Ca2BiNbO6 (No. 123) / DFT-LDA (remark: doubtful: it includes the strain energy of another functional's geometry) / energy of formation: -2.42 eV/atom
YOH (No. 70) / GGA-PBE / density: 4.120 g/cm³ / mean distance to the nearest neighbour: 2.232 Å / lattice constant a: 7.278 Å / lattice constant b: 8.738 Å / lattice constant c: 10.74 Å / mean distance from the Y site to its 6 nearest neighbours: 2.246 Å
InSn (No. 194) / GGA-PBE / energy of formation: 0.11 eV/atom
Sn3Si3C4Ge2 (No. 156), [1-100] axis strained uniaxially by -1.5% / rev-vdW-DF2 / mean transverse strain: 0.279 %
NaSnN (No. 186) / HSE06@PBE / computed band gap: 1.71 eV
In3GaTe4, two-dimensional crystal, biaxial in-plane strain ε = +3% / DFT-LDA / electron affinity: 4.80 eV
GeSi7 (No. 8), pressure: 2 GPa / Tersoff (force field) / lowest optical phonon at the zone centre (negative if imaginary): 142.5 cm⁻¹
Cd4ZnTe5 (R3m) / GGA-PBEsol / energy of formation: -0.37 eV/atom
Pb2SnS3 (No. 71) / GGA-PBEsol (remark: without LO-TO splitting) / top optical phonon: 209 cm-1
Cu2AgAl2 (R-3m) / PET-OMat-S (machine-learned potential) (remark: without LO-TO splitting) / top optical phonon: 300 cm-1
Ge3Si (No. 115) / GGA-PBEsol / lattice constant a: 3.975 Å / lattice constant c: 5.614 Å / density: 4.604 g/cm³ / mean distance to the nearest neighbour: 2.424 Å / shortest distance from Ge to its first shell of neighbours: 2.415 Å / longest distance from Ge to its first shell of neighbours: 2.452 Å
Zn2As2O7 (No. 12), pressure: 3 GPa / GGA-PBE / mean electron mass: 0.28 m_e
LiNaTa2O6 (R3) / HSE03 / computed smallest direct gap: 4.523 eV
Sb2S3 (No. 166), -1.5% (0001) biaxial strain / LDA (VWN) / computed smallest direct gap: 0.194 eV; vs observed: unstrained Sb2S3 (Pnma): smallest direct gap = 1.72 eV (single crystal, optical absorption)
CuAu-ordered InGaSb2 / r²SCAN / lattice constant a: 4.485 Å / lattice constant c: 6.366 Å / density: 5.551 g/cm³ / mean distance to the nearest neighbour: 2.720 Å
WMo3O12 (No. 6), +2.4% (001) biaxial strain / rVV10 / energy relative to the unstrained cell: 9.916 meV/atom / mean in-plane stress, positive in tension: 4.870 GPa
Ge5Si3C2 (No. 160), -1.5% (0001) biaxial strain / MACE-MPA-0 (machine-learned potential) / volume: 17.3 Å³/atom
SmRuSi (No. 129) / GGA-PBEsol / density of states within about 0.2 eV of the Fermi level: 3.719 states/eV per atom / spin polarisation near the Fermi level: 90.84 % / largest spin moment on one atom: 5.497 μB
Ba2InVO6 (No. 123) / AM05 (remark: doubtful: it includes the strain energy of another functional's geometry) / energy of formation: -2.33 eV/atom
InGa2AlO6 (No. 146) / MACE-MPA-0 (machine-learned potential) / shear modulus (Hill average): 84.93 GPa / Young's modulus (Hill average): 220.8 GPa / elastic constant C11: 334.8 GPa / elastic constant C12: 148.6 GPa / elastic constant C13: 103.8 GPa / elastic constant C33: 284.6 GPa
NbAl5 (No. 182) / GGA-PBE / bulk modulus: 106 GPa
Ta2O5 (No. 25), -3.6% uniaxial deformation along [010], cell otherwise fixed / HSEsol / computed smallest direct gap: 4.062 eV; vs observed: unstrained Ta2O5 (Amm2): band gap = 4.0 eV (powder, diffuse reflectance)
FeCoMnNi (No. 47), [100] axis strained uniaxially by +2% / GGA-PBEsol / longest distance from Co to its first shell of neighbours: 2.465 Å / mean transverse strain: -0.657 %
Sn4S5Se3 (No. 160), [1-100] axis strained uniaxially by -1.5% / r²SCAN / volume: 24.8 Å³/atom